DFT results

formula  symmetry  system  experimental value  theory  mean atomic volume [Å3/atom]
AgGa5Sc3  P-62m  -  -  DFT-PBEsol  17
AlBO4Zn  I-4  under biaxial strain of +1.6% in the (001) plane  -  DFT (LDA)  10
BaBi4Cs4Sr3  I-42m  under biaxial strain of +1.6% in the (001) plane  -  DFT-PBEsol  50
Ba2LaNbO6  C2/m  -  volume 15.61 Å³/atom (300 K, diffraction)  DFT-r2SCAN  16